First-principles data

| Crystal | Symmetry | Case | Functional | Remark | Result | expt. |
|---|---|---|---|---|---|---|
| orthorhombic CoLa2O4 | Cmce, No. 64 | substitutional S impurity at the O site (SO) (6-fold site), sublattice concentration 1/16 | vdW-DF2 | doubtful: it includes the strain energy of another functional's geometry | energy of substitution 3.95 eV | - |
| VRu3 | P63/mmc | (0001) surface, 8.4 Å film | HSE | doubtful: it includes the strain energy of another functional's geometry | γ_surf 2.26 J m⁻² | - |
| MoIr8 intermetallic | I4/mmm, No. 139 | (100)-oriented surface, t_film = 4.1 Å | GGA-PBEsol | - | vacuum work function 5.00 eV | - |
| potassium copper hydride KCuH2 | I-42d, No. 122 | - | HSE | - | lattice parameter a 5.403 Å; lattice constant c 7.578 Å; volumetric mass density 3.142 g cm⁻³; mean distance to the closest neighbouring atom 1.983 Å; average distance between K and its 4 nearest neighbours 2.865 Å | - |
| magnesium tantalum nitride Mg2TaN3 | C2/c, No. 15 | substitutional P impurity at the N site (PN) (next to 3 Mg and 2 Ta), sublattice concentration 1/24 | HSE | - | computed largest spacing between adjacent energy levels near the Fermi level 2.316 eV; computed occupied-unoccupied gap 2.316 eV | - |
| SrAl intermetallic | - | (11-20)-oriented film, roughly 9 Å in thickness, outermost Al sites occupied by In | r²SCAN | - | density of states within about 0.2 eV of the Fermi energy 1.000 states/eV per atom | - |
| hcp cobalt | P63/mmc, No. 194 | - | HSE | - | density of states within about 0.4 eV of the Fermi energy 0.543 states/eV per atom; spin polarization near the Fermi level -64.26 %; largest atomic spin magnetic moment 2.000 μB | ordered moment 1.71 μB (powder, for Co) |
| CsLiCu2Br4 | I222 | (001) surface, 13.5 Å film | HSE | - | computed energy band gap 3.88 eV | - |
| Hf2MoZn2 | Cmmm | W substituting for Mo, 1 in 7 | r²SCAN | - | energy of substitution 0.35 eV | - |
| MoCo2Al intermetallic | Fm-3m, No. 225 | (110)-oriented surface, t_film = 8.2 Å | EAM (force field) | - | γ_surf 1.59 J m⁻² | - |
| lanthanum palladium germanide La2Pd2Ge | - | (100)-oriented film, film thickness ~11 Å, plane indexed on the ordered lattice | rev-vdW-DF2 | - | vacuum work function 2.91 eV | - |
| ordered Ga0.75Al0.25P | P3m1, No. 156 | substitutional Pb impurity at the Al site (PbAl) (site 1 of 2), sublattice concentration 1/6 | r²SCAN | doubtful | net spin magnetic moment per cell 0.125 μB; largest atomic spin magnetic moment 0.015 μB | - |